| formula | space group | case | method | remark | result | experimental value |
|---|---|---|---|---|---|---|
| orthorhombic SnWS4 | #65 | at p = 3 GPa | PBEsol | - | electronic DOS in a window of about ±0.2 eV centered on the Fermi energy 0.442 states/eV per atom | - |
| monoclinic Al5ScN6 | #12 | - | PET-OMat-S+D3(BJ) (machine-learned potential) | - | B0 266 GPa | - |
| tetragonal Cd3S2Se | #119 | - | Stillinger-Weber (force field) | without LO-TO splitting | ω_max(Γ) 376 1/cm | - |
| cubic ZnMg3S4 | #221 | (001) plane strained biaxially by -1.5% | r2SCAN0 | doubtful: the step to a band edge, which was taken from another method's bands, may not hold here | theoretical bandgap 2.19 eV | - |
| Cd8S4Se3Te | P3m1 | - | MACE-MPA-0 (machine-learned potential) | - | B0 43 GPa | - |
| trigonal In4Co3Au | #156 | - | MACE-MPA-0 (machine-learned potential) | - | mean atomic volume 18.5 Å³/atom | - |
| stishovite (SiO2) | P42/mnm | - | GW (G₀W₀@PBE) | - | theoretical direct band gap 7.865 eV | optical gap = 8.75 eV (single crystal, 290 K, optical absorption threshold) |
| trigonal GaIn3Te2Se2 | #156 | - | HSE03 | - | theoretical bandgap 0.67 eV | - |
| hexagonal PbHgS2 | #187 | - | r2SCAN+rVV10 | doubtful: it includes the strain energy of another functional's geometry | E_f -0.20 eV per atom | - |
| orthorhombic Ag2Mg | #63 | at p = 8 GPa | WC | doubtful: this method may have relaxed the cell to another structure than the given one | lowest optical-branch frequency at the BZ center (negative for an imaginary mode) 43.26 1/cm | - |
| monoclinic Ge2Sc2S2Te3 | #8 | - | r2SCAN | - | length of lattice vector a 12.80 Å; b 5.721 Å; unit-cell parameter c 9.036 Å; density 4.776 g/cm^3; average nearest-neighbour interatomic distance 2.621 Å; lattice angle β of the conventional cell 134.2 deg | - |
| ZnSc2O4 | Fd-3m | - | LDA | - | mean atomic volume 11.4 Å³/atom | - |